Simulation summary

According to r2SCAN, RhPdTe (space group P2$_1$/m) has a mean atomic volume of 17.8 Å³/atom.
At the r2SCAN level, RuPbTl$_2$F$_8$ (space group P2/m) shows a mean atomic volume of 17.8 Å³/atom.
According to r²SCAN+rVV10, C$_5$H$_8$N$_{12}$O$_5$ (space group P-1) has a mean atomic volume of 9.3 Å³/atom. When it is measured, the volume is 9.91 Å³/atom (296 K, diffraction).
At the r2SCAN level, Au$_5$RhSc$_6$ (space group Cmmm) shows a mean atomic volume of 18.9 Å³/atom.